Calculated properties

MACE-MPA-0 (a learned potential that was trained on PBE), at its own relaxed structure and not DFT's run on AlSb [F-43m] finished: formation energy from the elements = -0.2 eV/atom [experiment: formation enthalpy = -12.034 kcal/mol, or -0.26092 eV/atom (298 K)]
revPBE+D3 run on CuInTe2 [I-42d] finished: formation energy from the elements = -0.1 eV/atom [experiment: formation enthalpy = -107.1 kJ/mol]
revPBE run on Mg2EuSb2 [P-3m1] finished: formation energy from the elements = -0.7 eV/atom
r²SCAN-L run on chalcopyrite silver aluminum telluride finished: formation energy from the elements = -0.4 eV/atom
MS2 run on AlB2-type YB2 [P6/mmm] finished: formation energy from the elements = -0.6 eV/atom
BLYP run on anglesite (lead sulfate) finished: formation energy from the elements = -1.4 eV/atom [experiment: formation enthalpy = -919.94 kJ/mol, or -1.5891 eV/atom (anglesite, 298 K)]
hybrid DFT (HSE06) run on TiCu2Rb2S4 [P4_2/mcm] finished: formation energy from the elements = -1.2 eV/atom
PBE0 run on zircon-type yttrium arsenate [I4_1/amd] finished: formation energy from the elements = -2.5 eV/atom
r²SCANh run on thiospinel iron chromium sulfide finished: formation energy from the elements = -1.0 eV/atom [experiment: formation enthalpy = -488.4 kJ/mol (powder, 298.15 K, solid-state galvanic cell EMF)]
PET-OMATPES (a learned potential that was trained on r²SCAN), at its own relaxed structure and not DFT's run on L21 TiRu2Si finished: formation energy from the elements = -1.0 eV/atom
PET-OMat (a learned potential that was trained on PBE), at its own relaxed structure and not DFT's run on niobium pentafluoride [C2/m] finished: formation energy from the elements = -3.0 eV/atom [experiment: formation enthalpy = -1814 kJ/mol (MoF5 type)]
PBE0 run on Au2HfAl [Fm-3m] finished: formation energy from the elements = -0.5 eV/atom
rVV10 run on AgZr2 [I4/mmm] finished: formation energy from the elements = -0.1 eV/atom
r²SCAN+rVV10 run on gallium tribromide [P2_1/c] finished: formation energy from the elements = -0.9 eV/atom [experiment: GaBr3 (phase not stated): formation enthalpy = -92.4 kcal/mol (298 K)]
r²SCAN-L run on Hg3AsS4Cl [P6_3mc] finished: formation energy from the elements = -0.3 eV/atom
HSEsol run on Tl2TeBr6 [P4/mnc] finished: formation energy from the elements = -0.6 eV/atom
revPBE+D3 run on NaCl-type lanthanum monoselenide finished: formation energy from the elements = -2.0 eV/atom [experiment: formation enthalpy = -398.5 kJ/mol, or -2.0651 eV/atom (298 K)]
rev-vdW-DF2 run on Cs2CdSn3Se8 [P212121] finished: formation energy from the elements = -0.7 eV/atom
PBE0 run on Pb3B3O10N [Pnma] finished: formation energy from the elements = -1.6 eV/atom
PBE+U run on orthorhombic holmium cobaltite finished: formation energy from the elements = -2.6 eV/atom
DFT (r2SCAN) run on MgNi3C [Pm-3m] finished: formation energy from the elements = -0.1 eV/atom
r²SCANh run on Ba4Ag3Ge20 [Pm-3n] finished: formation energy from the elements = -0.3 eV/atom
DFT (LDA) run on MnP-type iridium monosilicide [Pnma] finished: formation energy from the elements = -0.7 eV/atom [experiment: formation enthalpy = -134 kJ/mol (298 K)]
HSE06+D3 run on wolframite InTaO4 [P2/c] finished: formation energy from the elements = -2.5 eV/atom